Computed values

formula & space group & system & method & remark & result & measured \\
\hline
scheelite-type BaMoO4 & I41/a & +1.5% uniaxial strain along [100] & r2SCAN meta-GGA & - & average volume per atom 16.8 Å³/atom & unstrained BaMoO4 (I41/a): volume 16.67 Å³/atom (298 K, diffraction) \\
Mn2Nb2Cr3Ru & #47 & - & MACE-MPA-0 (machine-learned potential) & without LO-TO splitting & maximum zone-center phonon frequency (no LO-TO splitting) 276 cm^-1 & - \\
Pb4SSe2Te & F222 & - & DFT (PBEsol) & doubtful & imaginary part of the refractive index at 589 nm 3.811 & - \\
Zn2HgTe3 & #1 & +1.2% uniaxial strain along [001] & SevenNet-l3i5+D3(BJ) (machine-learned potential) & - & strain energy Es 0.488 meV/atom; applied uniaxial stress (σ > 0 for tension) 0.482 GPa & - \\
VSnTiS6 & #8 & - & r²SCAN+D3(BJ) & - & ρ 3.789 g/cc; average nearest-neighbor distance 2.404 Å; unit cell dimension a 13.00 Å; lattice parameter b 3.454 Å; c-axis lattice parameter 8.285 Å; ∠(a, c) of the conventional cell 105.1 deg & - \\
PbHg3S2Se2 & #42 & - & PET-OMat-S (machine-learned potential) & - & formation energy -0.20 eV/atom & - \\
PbZn2O3 & #71 & - & DFT (PBEsol) & - & calculated Eg^dir 1.846 eV & - \\
UNi2P2O10 & #2 & - & r2SCAN meta-GGA & - & magnetic moment 0.00 μB/atom & - \\
Mg10N4SeS3 & #1 & - & TM & doubtful: it includes the strain energy of another functional's geometry & formation energy -0.98 eV/atom & - \\
CrCo3 & #139 & - & PBEsol+SOC & doubtful & magnetic moment 0.38 μB/atom & - \\
SAsF3 & #62 & - & rev-vdW-DF2 & doubtful: it relaxed to a cell whose proportions differ from the given one's by over 8% & directionally averaged hole effective mass (harmonic mean) 3.497 m0 & - \\
CdAg4As2 & #166 & - & r2SCAN meta-GGA & - & average DOS within approximately ±0.2 eV of the Fermi level 0.141 states/eV per atom & - \\
Y2AuZn & Fm-3m & - & HSE06 hybrid DFT & - & average DOS within approximately ±0.2 eV of the Fermi level 0.476 states/eV per atom; ⟨vF⟩ 6.684 10⁵ m/s & - \\
Ti3MoAl2 & P-3m1 & -0.75% uniaxial strain along [0001] & DFT (PBEsol) & - & average volume per atom 15.6 Å³/atom & - \\
MnPt3Co2 & #25 & - & r2SCAN meta-GGA & - & formation energy -0.22 eV/atom & - \\
TaAlGe & Cmcm & on the lattice of HfAlGe & vdW-DF-cx & - & average DOS within approximately ±0.2 eV of the Fermi level 0.318 states/eV per atom & - \\